Task: estimate the r²SCAN+rVV10 result for SnWSe4 (P2/m, no. 10) (remark: doubtful: it includes the strain energy of another functional's geometry).
Answer: E_f -0.3 eV/atom

Q: What does PET-MAD-S 1.6+D3(BJ) (machine-learned potential) give for C5H5ClIN (P2_1/m, no. 11)?
A: The E_f is -0.1 eV/atom.

Task: estimate the vdW-DF3-opt1 result for Ti2Si2MoC5 (P3m1, no. 156) (P3m1 ordering, 0% unlike pairs).
Answer: average DOS within approximately ±0.4 eV of the Fermi level 0.406 states/eV per atom

Task: estimate the DSH+SOC result for Zr3Pt2NiGe3 (P3m1, no. 156) ((11-20) in-plane biaxial strain of +1%).
Answer: calculated bandgap 0.8 eV

Task: estimate the r²SCAN+D3(BJ) result for TiPt2S2Se4 (P3m1, no. 156) (at a pressure of 1 GPa).
Answer: (V − V0)/V0 -2.847 %

Q: What does r²SCAN give for Sn3Si (I-42d)?
A: The cell volume per atom is 25 Å3/atom.

Task: estimate the PBEsol result for BaAg2ZnSb (Imm2).
Answer: cell volume per atom 24 Å3/atom

Task: estimate the r²SCAN result for α-Ti (P63/mmc) (-0.5% biaxial strain in the (11-20) plane).
Answer: cell volume per atom 17 Å3/atom
Experiment gives unstrained Ti (P63/mmc) a volume of 17.66 Å³/atom (diffraction).

Q: What does SevenNet-0 (machine-learned potential) give for alpha-uranium(VI) oxide (P-3m1, no. 164)?
A: The E_f is -3.0 eV/atom.
Experiment gives UO3 (amorphous) a formation enthalpy of -288.8 kcal/mol (298 K).

Task: estimate the MS0 result for Mn2N (Pnnm) (+2% biaxial strain in the (001) plane, other dimensions held).
Answer: net magnetization 1.6 μ_B/atom

Task: estimate the vdW-DF3-opt1 result for Ti2MoRh (Pm-3m, no. 221).
Answer: E_f -0.5 eV/atom

Q: What does r²SCAN give for Fe5Ir (Cmmm, no. 65)?
A: The calculated bandgap is 0.0 eV.

Q: What does r²SCAN give for scheelite-type YVO4 (I41/a) (-1.2% biaxial strain in the (100) plane) (remark: doubtful)?
A: The conduction-band effective mass is 3.22 m_e.

Task: estimate the optB88-vdW result for LaCuAl (P-6m2, no. 187) (remark: without LO-TO splitting).
Answer: highest phonon wavenumber at q = 0 (without LO–TO splitting) 266 cm^-1

Task: estimate the HSE03 result for Hf2Zr2Pt3Au (P1, no. 1) (remark: doubtful: it includes the strain energy of another functional's geometry).
Answer: energy difference ΔE with respect to the I4mm ordered configuration -15.34 meV per atom

Task: estimate the BLYP result for Cr4Zn2CP (P-3m1).
Answer: average DOS within approximately ±0.2 eV of the Fermi level 0.987 states/eV per atom and spin polarization near the Fermi level 0.77 %

Task: estimate the HSE06 result for AlBiS (Cmc2_1, no. 36) ((001) in-plane biaxial strain of -3%).
Answer: average DOS within approximately ±0.2 eV of the Fermi level 0.128 states/eV per atom

Task: estimate the SCAN result for PtSSe (P3m1, no. 156) (at a pressure of 6 GPa).
Answer: average DOS within approximately ±0.4 eV of the Fermi level 0.223 states/eV per atom

Task: estimate the HLE17 result for LaTaN2O (Fmmm, no. 69) (initial symmetry C2/m).
Answer: median of the energy distribution of optical transitions 3.263 eV

Task: estimate the r²SCAN result for In3Se2S (Immm, no. 71).
Answer: crystal density 6.067 g/cc, ⟨dNN⟩ 2.839 Å, lattice parameter along the a axis 4.080 Å, b lattice parameter 5.817 Å, c 12.33 Å and average distance from the In site to its 6 nearest neighbors 2.900 Å

Task: estimate the SCAN+rVV10 result for CaTiIrAl (P4/nmm, no. 129) ((110) in-plane biaxial strain of -1.5%).
Answer: cell volume per atom 17 Å3/atom

Task: estimate the HSE06+BSE result for KAl2TaO6 (R-3, no. 148).
Answer: EB of the lowest-lying direct exciton 1.378 eV, energy of the lowest optically active exciton 4.934 eV and index of refraction at 589 nm (excitons included) 2.036

Task: estimate the r²SCAN result for Ta2WCo9 (R3m, no. 160).
Answer: lattice parameter along the a axis 5.087 Å, c 18.50 Å, crystal density 12.93 g/cc and ⟨dNN⟩ 2.459 Å

Task: estimate the HSE06 result for RaSrCaFeS6 (F-43m, no. 216) (remark: doubtful: it includes the strain energy of another functional's geometry).
Answer: E_f -1.1 eV/atom

Task: estimate the SOGGA result for Zr2CdAl (P4/mmm, no. 123).
Answer: θD from elastic constants 321.9 K

Q: What does MACE-MPA-0 (machine-learned potential) give for Tl2Ag2SeS (Ima2)?
A: The E_f is -0.2 eV/atom.

Q: What does r²SCAN+D3(BJ) give for gallium(III) oxide (Pnma, no. 62) (+2.25% uniaxial deformation along [100])?
A: The lattice parameter along the a axis is 5.689 Å, the b lattice parameter is 2.904 Å, the c is 13.82 Å, the crystal density is 5.453 g/cc, the ⟨dNN⟩ is 1.875 Å and the min. Ga–1NN distance is 1.851 Å.
In the lab, unstrained Ga2O3 (corundum, R-3c) shows a density of 6.44 g/cm³ (calculated from unit cell).

Q: What does GFN1-xTB (tight binding) give for SiBi4Te7 (P-3m1, no. 164) ((0001) in-plane biaxial strain of -1.5%)?
A: The cell volume per atom is 28 Å3/atom.

Task: estimate the PET-OMat-S (machine-learned potential) result for Mg4Ir4Ga2SiGe (I4mm).
Answer: softest optical mode frequency at q = 0 (negative if unstable) 61.98 cm^-1

Task: estimate the SevenNet-0 (machine-learned potential) result for Hf2PtGe (P2_1/m, no. 11).
Answer: G_Hill 27.36 GPa, VRH Young's modulus 77.27 GPa, Voigt-Reuss-Hill Poisson ratio ν_VRH 0.412, longitudinal sound speed in the polycrystalline material 3.649 km s⁻¹, polycrystalline shear wave velocity 1.410 km s⁻¹ and θD from elastic constants 178.9 K

Task: estimate the HSE06 result for Na2HI (P4/mmm, no. 123).
Answer: E_f -0.6 eV/atom

Task: estimate the AK13 result for BaNiO2 (Cmcm) (remark: doubtful).
Answer: hole conductivity effective mass (directional harmonic mean) 1.622 m_e